With r2SCAN, we obtain for Al6Ge in R-3m a volume per atom of 16.3 Å³/atom.
With r2SCAN+rVV10, we obtain for Be3Sb2P4 in P21/m, no. 11 a volume per atom of 19.5 Å³/atom.
With r2SCAN, we obtain for SrCa3Ni2Ir2O12 in Pnn2 a volume per atom of 11.5 Å³/atom.
With r2SCAN, we obtain for Sr4Y2Se12P2 in P-1, no. 2 a volume per atom of 30.4 Å³/atom.
Calculations on Ir3Mn5 in Pbam, no. 55 with r2SCAN yield a volume per atom of 13.8 Å³/atom.
With r2SCAN, we obtain for VNb2N3 in P63/mmc, no. 194 a volume per atom of 10.2 Å³/atom.
Calculations on AuMoN in P-3m1 with r2SCAN yield a volume per atom of 13.5 Å³/atom.
Calculations on CaSr4Si2 in Pnma, no. 62 with r2SCAN yield a volume per atom of 34.6 Å³/atom.
With r2SCAN, we obtain for B27-TiB a volume per atom of 10.6 Å³/atom. As measured, it has a volume of 10.67 Å³/atom (diffraction).
Calculations on V2BaO2F8 in P-1, no. 2 with HSE06 yield a volume per atom of 21.1 Å³/atom.
With r2SCAN, we obtain for AuAgSrGe in Pmmn, no. 59 a volume per atom of 23.2 Å³/atom.
With r2SCAN+rVV10, we obtain for Ti2BiO6 in P-1, no. 2 a volume per atom of 11.5 Å³/atom.
With r2SCAN+U, we obtain for Ru2FeCuO6 in C2/m, no. 12 a volume per atom of 11.0 Å³/atom.
With r2SCAN+rVV10, we obtain for VRu2O7 in P21/c, no. 14 a volume per atom of 10.3 Å³/atom.
Calculations on WTe2 in P31m, no. 157 with r2SCAN+rVV10 yield a volume per atom of 26.3 Å³/atom.
Calculations on trirutile-type V2LiF6 with r2SCAN+U yield a volume per atom of 11.2 Å³/atom.
With r2SCAN+rVV10, we obtain for HoMnPS in P63mc a volume per atom of 21.6 Å³/atom.
With r2SCAN+rVV10, we obtain for PdGaS3 in C2/m a volume per atom of 22.0 Å³/atom.
With r2SCAN, we obtain for VRhGa2 in R-3m a volume per atom of 14.7 Å³/atom.
Calculations on RaTl2GeTe4 in I-42m, no. 121 with r2SCAN yield a volume per atom of 36.7 Å³/atom.
With r2SCAN+rVV10, we obtain for Fe2TaAs3 in P63/mmc, no. 194 a volume per atom of 15.8 Å³/atom.
With r2SCAN, we obtain for Sc2YLaO6 in Pmn21, no. 31 a volume per atom of 12.8 Å³/atom.
Calculations on Mo2SiO5 in P63/mmc, no. 194 with r2SCAN yield a volume per atom of 10.7 Å³/atom.
Calculations on CaCoCrWSe6 in P1 with r2SCAN yield a volume per atom of 22.8 Å³/atom.
With r2SCAN, we obtain for Ru2FeThB2 in P-6m2, no. 187 a volume per atom of 15.5 Å³/atom.
Calculations on RuCa3 in R-3c, no. 167 with r2SCAN yield a volume per atom of 32.9 Å³/atom.
With r2SCAN, we obtain for Ga4Co9Fe2W in P4/mmm, no. 123 a volume per atom of 11.9 Å³/atom.
With r2SCAN, we obtain for NiFeEr2C2 in P42/mmc, no. 131 a volume per atom of 14.9 Å³/atom.
With r2SCAN+rVV10, we obtain for Bi3AlInCu3 in P-1, no. 2 (no spin) a volume per atom of 23.4 Å³/atom.
Calculations on Cs8CrO5N9F in P1, no. 1 with r2SCAN+rVV10 yield a volume per atom of 22.9 Å³/atom.
Calculations on Al2DyPBr6 in P3, no. 143 with r2SCAN+rVV10 yield a volume per atom of 29.5 Å³/atom.
With r2SCAN, we obtain for MgHfO3 in R-3 a volume per atom of 11.5 Å³/atom.